orthorhombic SnCl3Br (Pmn21) by B3LYP → calculated smallest direct gap 4.550 eV
orthorhombic ordered In0.5Ga0.5S (Pmn21), uniaxial [010] strain of -2.4% by r²SCAN0 → calculated smallest direct gap 3.819 eV
tetragonal AlB2N2P (I-4m2) by HSE06 → calculated smallest direct gap 2.330 eV
trigonal ordered In0.25Ga0.75P (P3m1), (10-10)-plane biaxial strain: -2.4% by GGA-PBEsol → calculated smallest direct gap 0.565 eV
triclinic LiBr2 (P-1) by r²SCAN50 → calculated smallest direct gap 5.761 eV
tetragonal Br (I4/m) by r²SCAN+D3(BJ) (remark: doubtful: two programs disagree under rVV10) → calculated smallest direct gap 1.519 eV
cubic MgZrIrIn (F-43m), uniaxial [110] strain of +3% by HSE06 → calculated smallest direct gap 1.805 eV
hexagonal ordered W0.5Mo0.5S2 (P-6m2) by rev-vdW-DF2 → calculated smallest direct gap 1.509 eV; vs measured: W0.5Mo0.5S2 (alloy, P63/mmc): smallest direct gap = 1.92 eV (80 K, reflectance)
Tl2NaIrF6 (Fm-3m), on the lattice of K2NaIrF6 by WC → calculated smallest direct gap 1.548 eV
HfTeSe2S2 (P-1) by r²SCAN → calculated smallest direct gap 0.936 eV
tetragonal Ca2CdSe2F2 (P-4m2) by DD-r²SCANH → calculated smallest direct gap 3.825 eV
Ga2AlB3N2P4 (Cm) by r²SCANh → calculated smallest direct gap 1.000 eV
monoclinic KAgO2 (C2/m) by GGA-PBEsol → calculated smallest direct gap 1.340 eV
orthorhombic RbAuS (Cmcm), at the lattice parameters of KAuS by vdW-DF3-opt2 → calculated smallest direct gap 2.283 eV
trigonal CsKLi2Te2 (P-3m1) by r²SCAN-L (remark: doubtful: the cell isn't fully relaxed) → calculated smallest direct gap 2.858 eV
Fr2AgScBr2Cl4 (I4/mmm) by r²SCAN → calculated smallest direct gap 3.436 eV